Computed values

compound; space group; system; method; remark; result; measured
CaCrF6; R-3; calcium-site zinc (Zn(Ca)), 1 in every 4 substituted; r²SCANh; doubtful; computed widest gap near the Fermi level 2.184 eV; -
W2Cr2CN3; P-6m2; neutral C interstitial, 32-atom cell; LAK; -; density of states within about 0.4 eV of the Fermi level 0.544 states/eV per atom; -
Ga2GeO6Si; P31m; -; SCAN+rVV10; -; volume 11.9 Å³/atom; -
IrP2; P21/c; (010) surface, 11.6 Å film; GGA-PBEsol; -; ionization potential 5.16 eV; -
L12 Pd3Sn; Pm-3m; palladium-site gold (Au(Pd)), 1 in every 24 substituted; SevenNet-l3i5 (machine-learned potential); -; substitution energy 0.39 eV; -
Hg3SeTe5Zn3; Pm; mercury-site gallium (Ga(Hg)) (site 3 of 3), 1 in every 6 substituted; HSE06; doubtful: it includes the strain energy of another functional's geometry; substitution energy 0.61 eV; -
Ag2Al7Ni6Rh; I-42m; -; GGA-PBEsol; -; volume 12.9 Å³/atom; -
Sr4Pd3Au5Sn2Ge6; Fmm2; -; GGA-PBEsol; -; "density of states within about 0.4 eV of the Fermi level 0.458 states/eV per atom; energy of mixing from Sr2Pd4SnGe3 and Sr2Au4SnGe3 in the P-4m2 structure 2.639 meV/atom"; -
CoHf2V3; R-3m; neutral hafnium monovacancy (v(Hf)), 24-atom cell, μi = μi(pure element); GGA-PBEsol; -; formation energy 4.81 eV; -
Fe5GeRuSi2Ti3; Cm; -; LDA; doubtful: the gap is so narrow that the bands may be crossed or inverted; computed band gap 0.13 eV; -
CoGaNiTi; F-43m; (110) facet, 8.2 Å thick; AM05; -; computed band gap 0.00 eV; -
NbTa4W11; P-4m2; neutral tungsten monovacancy (V(W)) (site 1 of 7), 32-atom cell, μi = μi(pure element); SG4; doubtful: it includes the strain energy of another functional's geometry; formation energy 4.59 eV; -
fluorite-type CoSi2; Fm-3m; Cd substituting for Co, 1 in 16; BEEF-vdW; -; density of states within about 0.4 eV of the Fermi level 0.338 states/eV per atom; -
NaBC; P63/mmc; (11-20) surface, 7.0 Å film; PET-MAD-S 1.6 (machine-learned potential); -; surface energy 1.62 J/m2; -
HfN2W; P-6; tungsten-site molybdenum (Mo(W)) (3-fold site), 11.1% Mo substitution; OFR2; -; density of states within about 0.4 eV of the Fermi level 0.157 states/eV per atom; -
Co2HfP2; P-3m1; (10-11) facet, 13.9 Å thick; PBEsol+DMFT; -; "largest lasting moment of a d shell in the paramagnet 0.727 μB; largest instantaneous moment of a d shell 1.446 μB; mass enhancement of the quasiparticles 1.709"; -
BaCuBiTe3; P21/m; -; WC; -; electron effective mass 0.20 m_e; -
RuZr4; I4/m; neutral ruthenium antisite on the zirconium site (Ru(Zr)), 25-atom supercell, Ru-rich conditions; PET-OMat-S (machine-learned potential); -; formation energy -0.01 eV; -
Heusler ZrAu2In; Fm-3m; neutral Au vacancy, 32-atom cell, from the pure elements; r²SCAN; -; formation energy 0.69 eV; -
C5Si3Ti2; Imm2; carbon-site germanium (Ge(C)) (next to 4 Si), 1 in every 25 substituted; MACE-MPA-0 (machine-learned potential); -; substitution energy 1.13 eV; -
4H-silicon carbide; P6_3mc; -; HSE06; -; "computed widest gap near the Fermi level 3.140 eV; computed gap between filled and empty levels 3.140 eV"; band gap = 3.2 eV (4H, 300 K)
B2 RhAl; Pm-3m; Sb substituting for Al, 1 in 16; TM; doubtful: it includes the strain energy of another functional's geometry; substitution energy 2.66 eV; -
wolframite-type InVO4; P2/c; Zr substituting for V, 1 in 4; GGA-PBEsol; -; "net spin moment of the cell 1 μB; largest spin moment on one atom 0.149 μB"; -
lithium monoarsenide; P2_1/c; -; GGA-PBEsol; -; "lattice constant a 5.752 Å; lattice constant b 5.245 Å; lattice constant c 10.58 Å"; a = 5.79, b = 5.24, c = 10.7 Å (on the paper's own axes)